Simulation summary

## NbS₂ [R-3m], sheet, 1-layer-thick film
r2SCAN+D3(BJ) results
E_vac − EF: 5.39 eV

## Hf₄ZrS₁₀ [P-3m1], neutral zirconium interstitial, 60-atom host supercell
SG4 results
computed ε(lowest unoccupied) − ε(highest occupied): 0.000 eV

## La2Te5 [P21/m], Cl substituting for Te (site 5 of 5), 1 in 20
HSE06+D3(BJ) results
near-Fermi-level density of states (DOS, window half-width ≈ 0.4 eV): 0.201 states/eV per atom

## β-V2O5 [P21/m]
rev-vdW-DF2 results
electron effective mass: 1.03 m₀

## Ti₃CuZn₂ [P4/mmm]
PET-OMat-S (machine-learned potential) results
cell volume per atom: 15.2 Å3/atom

## Cd₁₀S₂Te₃Se₅ [Pm]
DFT (LDA) results
remark: doubtful: it includes the strain energy of another functional's geometry
excess enthalpy over a mechanical mixture of Cm Cd₅STe₄ and Cm Cd₅SSe₄: 8.399 meV atom⁻¹

## FeCuAl [P4/nmm], (100)-oriented surface, 5.8 Å thick layer
DFT-PBEsol results
specific surface energy: 2.24 J/m²

## UWC2 [Pnma], (100) surface, 11.2 Å film
DFT-r2SCAN results
E_vac − EF: 3.81 eV

## ZnSnBi₂ [I-42d], substitutional indium impurity at the tin site, 1 out of 8
DFT-r2SCAN results
unit-cell parameter a: 6.492 Å
length of lattice vector c: 13.13 Å
average distance from the dopant site to its 4 nearest neighbors: 2.905 Å
relative change in volume per atom: -0.377 %

## RbFe2Te3 [Cmcm]
DFT-PBEsol results
unit-cell parameter a: 10.12 Å
unit cell dimension b: 12.14 Å
length of lattice vector c: 5.609 Å
experiment: a = 10.126, b = 12.486, c = 5.921 Å (single crystal, single-crystal diffraction, on the paper's own axes)

## InGaZnO4 [R3m], Ge substituting for Zn, 1 in 4
DFT-HSE06 results
computed maximum gap around the Fermi energy: 1.788 eV
computed ε(lowest unoccupied) − ε(highest occupied): 1.281 eV
experiment: undoped InGaZnO4 (R-3m): band gap 3.5 eV (single crystal)

## InRhF6 [R-3], Ru substituting for Rh, 1 in 4
mBJ results
total spin magnetic moment of the cell: 1 Bohr magnetons
maximum local spin moment: 0.904 Bohr magnetons